Crystal & Space group & System & Theory & Remark & Result & measured \\
\hline
monoclinic AlC3GeNSn2 & Pm & - & GGA-PBEsol & - & highest phonon frequency at q = 0 for the cell used in the calculation 715.5 1/cm; energy of mixing ΔE_mix (reference states: AlSn3C3N and AlGe3C3N, both in space group Pm) 1.828 meV/atom & - \\
tetragonal AlCuInLiTe4 & I-4 & uniaxially strained by +2% along [110] & HSE & - & calculated band-gap energy 2.07 eV & - \\
trigonal AgCuIn2Ni2 & P3m1 & - & EV93 & - & DOS within ~0.2 eV of EF 0.475 states/eV per atom & - \\
trigonal Ge9Si7 & P3m1 & - & HISS+SOC & - & calculated Eg^dir 1.149 eV & - \\
rhombohedral AsCdNTh & R-3m & uniaxially strained by -1.5% along [11-20] & HSE & - & cell volume per atom 20.7 Å^3/atom & - \\
In3AlAs3Sb & Pmm2 & at 1.5 GPa & r²SCAN & without LO-TO splitting & highest optical phonon frequency at Γ 346 1/cm & - \\
Ca2MgNi2 & Immm & - & vdW-DF-cx & - & DOS within ~0.2 eV of EF 0.489 states/eV per atom & - \\
hexagonal ScSe & P6_3/mmc & at the lattice parameters of ScTe & GGA-PBEsol & - & DOS within ~0.2 eV of EF 0.887 states/eV per atom; Fermi velocity averaged over the Fermi surface 2.920 10⁵ m/s & - \\
trigonal Rh9Ta2Zr & P-3m1 & uniaxially strained by -2% along [11-20] & GGA-PBEsol & - & DOS within ~0.4 eV of EF 0.674 states/eV per atom; E_strained − E_unstrained 8.187 meV/atom; uniaxial stress (tension positive) -9.219 GPa & - \\
Ni3CuN & Pm-3m & - & PBEsol+SOC & - & DOS within ~0.2 eV of EF 0.990 states/eV per atom & - \\
orthorhombic C4TiW3 & Amm2 & - & r2SCAN+SOC & - & formation energy per atom -0.20 eV per atom & - \\
hexagonal GeSi & P6_3mc & - & GFN1-xTB (tight binding) & without LO-TO splitting & highest optical phonon frequency at Γ 334 1/cm & Si0.5Ge0.5 (diamond-type random alloy, Fd-3m): highest zone-centre phonon 490 cm⁻¹ (film, 300 K, Raman scattering) \\
orthorhombic Al2W & Cmcm & pressure: 1.5 GPa & optB86b-vdW & - & DOS within ~0.2 eV of EF 0.263 states/eV per atom & - \\
orthorhombic GaN5Sc4 & Immm & - & HSE & - & calculated band-gap energy 1.46 eV & - \\
triclinic AlCu2S3SeTl & P1 & - & rev-vdW-DF2 & doubtful: it includes the strain energy of another functional's geometry & formation energy per atom -0.55 eV per atom & - \\
rhombohedral Ag2As3CuSr3 & R32 & (10-10) biaxial strain, ε = -3% & GGA-PBEsol & - & DOS within ~0.2 eV of EF 0.185 states/eV per atom; E_strained − E_unstrained 16.29 meV/atom; average in-plane stress (σxx + σyy)/2 (tensile > 0) -3.913 GPa & - \\